- In3AlP4 (P-4m2, No. 115): PBEsol atomic volume 24.0 Å3/atom
- MgZnO2 (P4/mmm, No. 123): WC atomic volume 9.6 Å3/atom
- NbWMo (I4mm, No. 107): r²SCAN atomic volume 16.4 Å3/atom
- wurtzite InP: PBEsol atomic volume 25.4 Å3/atom [expt.: InP (F-43m): volume = 25.03 Å³/atom (diffraction)]
- KCu2Se2 (I4/mmm, No. 139): PET-OMAD-S (machine-learned potential) atomic volume 20.6 Å3/atom [expt.: KCu2Se2 (Fmmm): volume = 21.91 Å³/atom (diffraction)]
- LiBeP (P4/nmm, No. 129): PBEsol atomic volume 12.9 Å3/atom [expt.: volume = 13.15 Å³/atom (diffraction)]
- MoTiC2 (R-3m): r²SCAN atomic volume 10.2 Å3/atom
- β1-NiZn (P4/mmm, No. 123): r²SCAN atomic volume 11.6 Å3/atom [expt.: volume = 12.19 Å³/atom (diffraction)]
- PtCoO2 (R-3m, No. 166): r²SCAN atomic volume 10.2 Å3/atom
- AlCu (P4/mmm, No. 123): r2SCAN+SOC atomic volume 13.0 Å3/atom [expt.: AlCu (C2/m): volume = 14.03 Å³/atom (diffraction)]
- rutile RuO2, +1% equibiaxial strain in (001): LDA atomic volume 10.2 Å3/atom [expt.: unstrained RuO2 (P42/mnm): volume = 10.46 Å³/atom (diffraction)]
- HgCdS2 (P3m1, No. 156): PET-MAD-S 1.6 (machine-learned potential) atomic volume 25.8 Å3/atom
- InGa3P4 (P-4m2, No. 115): PBEsol atomic volume 21.3 Å3/atom
- CdHgTe2 (R3m, No. 160): PBEsol atomic volume 34.4 Å3/atom
- alpha-Zr: r²SCAN atomic volume 23.5 Å3/atom [expt.: volume = 23.28 Å³/atom (diffraction)]
- ZrMoC (I4_1md, No. 109): optB88-vdW atomic volume 14.8 Å3/atom